Simulation summary

MnAuSb [P4/nmm] by WC -> electronic DOS in a window of about ±0.4 eV centered on the Fermi energy 0.506 states/eV per atom, maximum site-projected spin moment 3.135 Bohr magnetons [measured: MnAuSb (F-43m): ordered moment 4.2 μB (for Mn)]
Nb3CN2 [C2/m] by r2SCAN meta-GGA -> minimum first-shell distance around C 2.163 Å, distance from C to its farthest first-shell neighbor 2.200 Å
ordered In0.5Ga0.5Se, free-standing 2D crystal, ε_biax = +3% in plane by PET-OMAD-S (machine-learned potential) -> strain energy 13.45 meV atom⁻¹, average in-plane stress σ_2D (+ tensile, − compressive) 2.056 N/m
hexagonal Cr2MoN3 [P-62c] by r2SCAN meta-GGA (remark: doubtful: it includes the strain energy of another functional's geometry) -> relative energy vs. the P-62m ordering with 50% heteroatomic pairs -75.99 meV atom⁻¹
hexagonal Mn6GaSn [P-6m2], moments aligned ferromagnetically by AM05 -> electronic DOS in a window of about ±0.2 eV centered on the Fermi energy 1.471 states/eV per atom, spin polarization near the Fermi level 47.64 %, maximum site-projected spin moment 1.430 Bohr magnetons
monoclinic ordered PtCoGe0.5Si1.5 [Pm] by MACE-MPA-0 (machine-learned potential) -> volume 13.8 Å^3/atom
orthorhombic CuBiH4 [Cmmm], at 2 gigapascals by rev-vdW-DF2 -> distance from Cu to its farthest first-shell neighbor 1.799 Å, ΔV/V_0 -3.283 %
lead(II) oxide, free-standing 2D crystal, ε_biax = +0.5% in plane by DFT (PBEsol) (remark: without LO-TO splitting) -> highest phonon wavenumber at q = 0 (without LO–TO splitting) 475 cm⁻¹
Cs3Bi [Fm-3m] by DFT (PBEsol) -> a-axis length 9.193 Å, volumetric mass density 5.196 g/cm^3, avg. NN distance r_NN 3.981 Å [measured: a = 9.31 Å (BiF3 type), density 4.92 g/cm³ (β)]
hexagonal SrAgBi [P63/mmc] by PBE+D3(BJ) (remark: doubtful: it includes the strain energy of another functional's geometry) -> heat of formation -0.59 eV per atom
orthorhombic perovskite magnesium titanate by MACE-MPA-0 (machine-learned potential) -> energy difference ΔE with respect to the I4/mcm phase -178.6 meV atom⁻¹
tetragonal Ni3Fe [I4/mmm] by DFT (PBE) (remark: doubtful: it includes the strain energy of another functional's geometry) -> energy difference ΔE with respect to the R-3m phase -63.39 meV atom⁻¹
BaTaSbO6 [F-43m], on the lattice of SrTaSbO6 by DFT (PBEsol) -> softest optical mode frequency at q = 0 (negative if unstable) 111.1 cm⁻¹, average high-frequency dielectric constant 4.617, directionally averaged long-wavelength refractive index 2.149, birefringence (n_e − n_o) 0.000
rock-salt GaN [Fm-3m] by DFT (PBE) -> B_0 208 GPa [measured: bulk modulus 208 GPa (NaCl type, bulk material, high-pressure phase, high-pressure X-ray diffraction)]
cubic ordered Sn0.25Si0.75C [P-43m], uniaxially strained by +1.6% along [111], zero transverse strain by DFT-LDA -> static dielectric constant κ 11.6
tetragonal TaRhIr2 [P4/mmm], lattice parameters set to TaRhCo2 values by WC -> computed band-gap energy 0.00 eV
Ta [Im-3m] by DFT (PBEsol) -> volume 17.7 Å^3/atom [measured: volume 18.01 Å³/atom (diffraction)]
orthorhombic FeNi2 [Cmmm] by EAM (force field) -> volume 10.4 Å^3/atom
InAlAsSb [Pmm2] by GW (G0W0@PBE) -> computed E_g (direct) 0.830 eV
rhombohedral GaAlO3 [R3c], under biaxial strain of +1.6% in the (0001) plane by DFT (PBE) -> relative change in the (0001) interplanar spacing -0.908 %
rhombohedral Li2AuAgCd4 [R3m] by PET-OMAD-S (machine-learned potential) -> B_0 63 GPa
orthorhombic In4SbBi3 [Pmma], Pmma atomic arrangement with 25% mixed pairs by LAK (remark: doubtful: it includes the strain energy of another functional's geometry) -> heat of formation 0.02 eV per atom
Sc2GaAlO6 [Cm] by DFT (PBEsol) -> m_e* 0.57 m₀
cubic NbRu2 [Fd-3m] by AM05 -> electronic DOS in a window of about ±0.2 eV centered on the Fermi energy 1.233 states/eV per atom